Computed values

compound  symmetry  theory  result  experiment
Bi3Se4  R-3m  r²SCAN+rVV10  lattice constant a 4.325 Å; lattice constant c 37.72 Å; density 7.688 g/cm³; mean distance to the nearest neighbour 2.905 Å  a = 4.23, c = 40.4 Å (powder XRD)
Cs3PbSb3  Cm  r2SCAN  lattice constant a 19.29 Å; lattice constant b 4.479 Å; lattice constant c 7.554 Å; density 4.977 g/cm³; mean distance to the nearest neighbour 3.360 Å; β of the conventional cell 96.84 °  -
TiVWCo9  R3m  r2SCAN  lattice constant a 5.002 Å; lattice constant c 18.23 Å; density 10.26 g/cm³; mean distance to the nearest neighbour 2.438 Å; shortest distance from W to its first shell of neighbours 2.498 Å; longest distance from W to its first shell of neighbours 2.542 Å  -
Mo3S2Se4  Cm  r²SCAN+D3(BJ)  lattice constant a 12.88 Å; lattice constant b 3.260 Å; lattice constant c 9.873 Å; density 6.304 g/cm³; mean distance to the nearest neighbour 2.456 Å; β of the conventional cell 122.0 °  -